DFT results

Ba2ScSbO6 (#225)
functional: evGW@r²SCAN
calculated smallest direct gap: 6.588 eV
expt.: band gap = 4.2 eV (powder, diffuse reflectance)

CuBS2 (I-42d), -1% uniaxial strain along [110]
functional: SCAN
calculated smallest direct gap: 2.021 eV
expt.: unstrained CuBS2 (I-42d): band gap = 3.61 eV (powder, UV-Vis diffuse reflectance)

SrPdF6 (#166)
functional: LDA
calculated smallest direct gap: 1.931 eV

TiGeO4 (#31)
functional: rMS-RPBEl
calculated smallest direct gap: 2.000 eV

Na3TeF (#221), ε = +3.6% along [111], all other strain components zero
functional: EV93
calculated smallest direct gap: 2.974 eV

Mg3ZnO4 (#123), uniaxial strain ε = -3% along [100]
functional: HSE06
calculated smallest direct gap: 5.350 eV

rubidium germyl (RbGeH3) (#160), cell parameters taken from CsGeH3
functional: LDA
calculated smallest direct gap: 1.524 eV

CdAg2TiS4 (I-4)
functional: HSE06
calculated smallest direct gap: 2.530 eV